{"formula": "Au2CaSr2", "sg": "P4/mbm", "case": "Sc replacing Ca, 1 out of 6", "xc": "r2SCAN meta-GGA", "substitutional energy [eV]": 0.59}
{"formula": "HfSTe", "sg": "P2_1/m", "case": "Br replacing S, 1 out of 8", "xc": "rev-vdW-DF2", "substitutional energy [eV]": 0.65}
{"formula": "Ti3CaBa2F18", "sg": "Immm", "xc": "GGA-PBEsol", "enthalpy of mixing ΔH_mix from the Fm-3m end members BaTiF6 and CaTiF6 [meV atom⁻¹]": 11.76}
{"formula": "VMo2", "sg": "I4/mmm", "case": "neutral C interstitial, 27-atom cell", "xc": "BEEF-vdW", "mean density of states in a window of roughly ±0.4 eV centred on EF [states/eV per atom]": 0.596}
{"formula": "IrYSi3", "sg": "I4mm", "case": "(100)-oriented surface, 8.3 Å thick", "xc": "r2SCAN meta-GGA", "E_vac − EF [eV]": 4.29}
{"formula": "NiCoFe", "sg": "Pnma", "case": "(001)-oriented surface, 3.7 Å thick", "xc": "HISS", "net spin moment [μB/atom]": 2.02}
{"formula": "AlSc2YO6", "sg": "R3", "case": "Si replacing Al, 1 out of 4", "xc": "GGA-PBEsol", "calculated largest gap near EF [eV]": 4.291, "calculated occupied-unoccupied gap [eV]": 0.000}
{"formula": "SnPb4S4Se", "sg": "C2/m", "case": "neutral Pb vacancy (next to 6 S), 30-atom supercell, referenced to the pure elements", "xc": "DFT-LDA", "remark": "doubtful: it includes the strain energy of another functional's geometry", "energy of formation [eV]": 2.09}
{"formula": "HfS2", "sg": "Fd-3m", "case": "(001)-oriented surface, 10.2 Å thick", "xc": "HSE06 hybrid DFT", "specific surface energy [J m-2]": 0.56}
{"formula": "SnTa", "sg": "P2_13", "case": "(001)-oriented surface, 5.4 Å thick", "xc": "HSE03", "calculated VBM–CBM gap [eV]": 0.00}
{"formula": "Al4GaCu7", "sg": "P-1", "case": "(001)-oriented surface, 12.6 Å thick", "xc": "GGA-PBEsol", "specific surface energy [J m-2]": 1.19}
{"formula": "ZrTiGe", "sg": "I4/mmm", "case": "W substituting for Ti, 1 in 10", "xc": "rev-vdW-DF2", "remark": "doubtful: it includes the strain energy of another functional's geometry", "substitutional energy [eV]": 0.48}
{"formula": "Nb2Se3Te", "sg": "P-6m2", "case": "As replacing Te, 1 out of 6", "xc": "r2SCAN+D3(BJ)", "lattice parameter a [Å]": 3.495, "c lattice constant [Å]": 26.31, "⟨dNN⟩ (dopant site, 3-fold coordination) [Å]": 2.533, "per-atom volume change ΔV/V0 [%]": -0.650}
{"formula": "AlLiSi2O6", "sg": "C222", "case": "Hg replacing Al, 1 out of 4", "xc": "WC", "remark": "doubtful: it includes the strain energy of another functional's geometry", "substitutional energy [eV]": 9.00}
{"formula": "PtRh2IrCa4Si4", "sg": "Pm", "xc": "MACE-MPA-0 (machine-learned potential)", "GH [GPa]": 40.91, "VRH Young's modulus [GPa]": 104.7, "maximum zone-centre vibrational frequency of the computational cell [cm⁻¹]": 302.7, "enthalpy of mixing ΔH_mix from the P21/m end members Ca2PtRhSi2 and Ca2IrRhSi2 [meV atom⁻¹]": 4.656, "ν (Hill average)": 0.280, "isotropic aggregate VP [km/s]": 4.737}
{"formula": "A15 Nb3Si", "sg": "Pm-3n", "case": "Mn substituting for Nb, 1 in 24", "xc": "HISS", "remark": "doubtful: the cells may differ in a second way, such as a distortion that only some of them made, so their differences needn't come from the stated change", "mean density of states in a window of roughly ±0.4 eV centred on EF [states/eV per atom]": 0.696}
{"formula": "orthorhombic CaHfO3", "sg": "Pnma", "case": "N substituting for O (next to 2 Ca and 2 Hf), 1 in 24", "xc": "r2SCAN meta-GGA", "lattice parameter a [Å]": 5.732, "b-axis length [Å]": 8.021, "c lattice constant [Å]": 5.554, "⟨dNN⟩ (dopant site, 4-fold coordination) [Å]": 2.299, "per-atom volume change ΔV/V0 [%]": 0.594}
{"formula": "Zr3GeSi", "sg": "C2/m", "case": "neutral Zr vacancy (next to 2 Ge and 4 Si), 30-atom supercell, referenced to the pure elements", "xc": "PET-OMat-S (machine-learned potential)", "energy of formation [eV]": 3.78}
{"formula": "Mg2Sn3Se2Te3", "sg": "Immm", "xc": "GGA-PBEsol", "remark": "doubtful: the gap is so narrow that the bands may be inverted", "electron band mass [m_0]": 0.24}
{"formula": "GeSi5", "sg": "C2", "case": "P replacing Ge, 1 out of 8", "xc": "HSE06 hybrid DFT", "calculated largest gap near EF [eV]": 0.938, "calculated occupied-unoccupied gap [eV]": 0.000}
{"formula": "ZnBeTe2", "sg": "Cm", "case": "neutral Te vacancy (site 3 of 4), 32-atom supercell", "xc": "TM", "calculated largest gap near EF [eV]": 1.837, "calculated occupied-unoccupied gap [eV]": 1.837}
{"formula": "SnZrBa2O6", "sg": "Fm-3m", "case": "As replacing O, 1 out of 24", "xc": "r2SCAN meta-GGA", "M_tot per cell [μB]": 1, "maximum local spin moment [μB]": 0.366}
{"formula": "Ta2NiO6", "sg": "P4_2/mnm", "case": "Sc replacing Ni, 1 out of 4", "xc": "r2SCAN meta-GGA", "substitutional energy [eV]": -5.29}
{"formula": "Al10MgO16", "sg": "R3m", "case": "N replacing O (site 1 of 8), 1 out of 16", "xc": "GGA-PBEsol", "M_tot per cell [μB]": 0.999, "maximum local spin moment [μB]": 0.402}
{"formula": "TiGe2O6", "sg": "C222", "xc": "GGA-PBEsol", "density [g/cm^3]": 3.015, "lattice parameter a [Å]": 5.412, "b-axis length [Å]": 9.735, "c lattice constant [Å]": 6.045, "average bond length from Ti to its 4 closest atoms [Å]": 1.798}
{"formula": "TaLaO4", "sg": "I4_1/a", "xc": "r2SCAN meta-GGA", "calculated VBM–CBM gap [eV]": 5.15}
{"formula": "Hf4SSe6Te", "sg": "P3m1", "case": "neutral Hf vacancy (site 2 of 4), 36-atom supercell", "xc": "r2SCAN+D3(BJ)", "average outward relaxation of the first-neighbor shell around the defect [Å]": 0.465, "maximum host-atom displacement [Å]": 0.871}
{"formula": "Rb3Tl2AgO2S", "sg": "P-4m2", "xc": "r2SCAN meta-GGA", "density [g/cm^3]": 5.113, "average nearest-neighbor distance ⟨dNN⟩ [Å]": 2.571, "lattice parameter a [Å]": 5.353, "c lattice constant [Å]": 9.488, "average bond length from Rb to its 2 closest atoms [Å]": 2.716, "average bond length from Tl to its 2 closest atoms [Å]": 2.709}
{"formula": "Sb2SeTe2", "sg": "P2/m", "xc": "rev-vdW-DF2", "remark": "doubtful: the gap is so narrow that the bands may be crossed or inverted", "calculated VBM–CBM gap [eV]": 0.06, "observed": "Sb2SeTe2 (R-3m): band gap 0.34 eV (296 K, optical transmission)"}
{"formula": "GaMnSi", "sg": "I4/mmm", "case": "(101)-oriented surface, 8.7 Å thick", "xc": "r2SCAN meta-GGA", "remark": "doubtful", "mean density of states in a window of roughly ±0.2 eV centred on EF [states/eV per atom]": 0.350, "spin polarization P close to the Fermi level [%]": 29.56, "maximum local spin moment [μB]": 3.883}
{"formula": "Al2Ba3GeSi", "case": "(100)-oriented film, slab thickness of about 11 Å, indexed in the ordered cell, Al atoms nearest the surface replaced with Cd", "xc": "GGA-PBEsol", "average nearest-neighbor distance ⟨dNN⟩ [Å]": 2.925, "distance between the outermost atomic planes [Å]": 9.261, "dNN between a substituted site and the rest of the film [Å]": 2.692}
{"formula": "Al7La6", "sg": "R-3m", "case": "(10-11)-oriented surface, 14.9 Å thick", "xc": "SOGGA", "mean density of states in a window of roughly ±0.2 eV centred on EF [states/eV per atom]": 0.890}